Computed values

PBEsol run on ordered Si1.5Ge0.5C (space group C222, no. 21), under 9 GPa finished: atomic volume = 12.6 Å3/atom
PET-OMat-S (machine-learned potential) run on MnTaSc2 (space group Imm2, no. 44) finished: atomic volume = 18.6 Å3/atom
MACE-MPA-0 (machine-learned potential) run on AgSmLa2 (space group I4/mmm, no. 139) (remark: not the ground state) finished: atomic volume = 31.4 Å3/atom
r²SCAN run on NiPtFe6 (space group P4/mmm, no. 123), P4/mmm-type order, 67% pairs of dissimilar atoms finished: atomic volume = 12.3 Å3/atom
PBEsol run on Ga2AlCu4BS8 (space group C2, no. 5), -1.5% (001) biaxial strain finished: atomic volume = 16.7 Å3/atom
r2SCAN+rVV10 run on HfPd2Se6 (space group C2/m), +2% biaxial strain in the (010) plane finished: atomic volume = 24.0 Å3/atom
rVV10 run on C6H4S4 (space group P-1) finished: atomic volume = 14.1 Å3/atom; vs experimental value: volume = 14.46 Å³/atom (100 K, diffraction)
r2SCAN+rVV10 run on CoMnP (space group P4/nmm, no. 129) finished: atomic volume = 11.6 Å3/atom; vs experimental value: CoMnP (Pnma): volume = 11.63 Å³/atom (diffraction)
r2SCAN-L run on B5PAs4 (space group R3m, no. 160) finished: atomic volume = 13.4 Å3/atom
PBEsol run on PtFe3 (space group Immm, no. 71) finished: atomic volume = 12.4 Å3/atom; vs experimental value: PtFe3 (Pm-3m): volume = 12.97 Å³/atom (diffraction)
PBEsol run on InBiF6 (space group P-3, no. 147) finished: atomic volume = 17.5 Å3/atom
r²SCAN run on AuRb3Ge4 (space group Pmmn, no. 59) finished: atomic volume = 33.2 Å3/atom; vs experimental value: volume = 32.68 Å³/atom (diffraction)